Formula	Space group	Case	Theory	Remark	Result	experiment
In3BN4	P3m1	-	r2SCAN	-	electron effective mass 0.07 m0	-
rhombohedral Sc3GaO6	R-3	-	RPBE	doubtful: it includes the strain energy of another functional's geometry	ΔEf -2.9 eV atom⁻¹	-
CdSnO2	P4mm	at 0.5 GPa	PBE+D3(BJ)	-	cell length a 3.925 angstrom; unit-cell parameter c 4.300 angstrom; ρ_calc 6.595 g cm⁻³; mean nearest-neighbour (NN) spacing 2.203 angstrom; smallest first-neighbour distance of oxygen 2.194 angstrom; d_max from O to its first coordination shell 2.231 angstrom	-
InGaO3	I4/mcm	at 9 GPa	PBE	-	average volume per atom 11 A^3/atom	InGaO3 (P63/mmc) at ambient pressure: volume 11.42 Å³/atom (diffraction)
B2 ZrPd	-	-	PET-OMat-S (machine-learned potential)	without LO-TO splitting	top zone-centre optical mode 134 cm⁻¹	-
CaMn2Sb2	P-3m1	at 2 GPa	r2SCAN	-	computed smallest direct gap 1.125 eV	-
CaZn3O4	Pm	-	MACE-MPA-0 (machine-learned potential)	-	average volume per atom 14 A^3/atom	-
orthorhombic Co3Pd	Imm2	under uniaxial strain of -2% in the [100] direction	r2SCAN	-	magnetic moment 1.5 μB/atom	-
tetragonal CaNi2Ge2	I4/mmm	-	PBEsol	-	cell length a 4.029 angstrom; unit-cell parameter c 9.919 angstrom; ρ_calc 6.243 g cm⁻³; mean nearest-neighbour (NN) spacing 2.494 angstrom	-
monoclinic ScInSiGeO7	C2	C2 chemical order, 0% hetero-pairs	r²SCAN0	-	computed band-gap energy 6.1 eV	-
Ba2ScTaO6	Pmm2	-3% biaxial strain in the (010) plane	PBEsol	doubtful	mean high-frequency relative permittivity 5.173; static refractive index n(0) averaged over directions 2.274	-
ordered In0.5Ga0.5S	-	2D sheet	PBEsol	-	average in-plane Young's modulus Y2D 67.34 N/m	-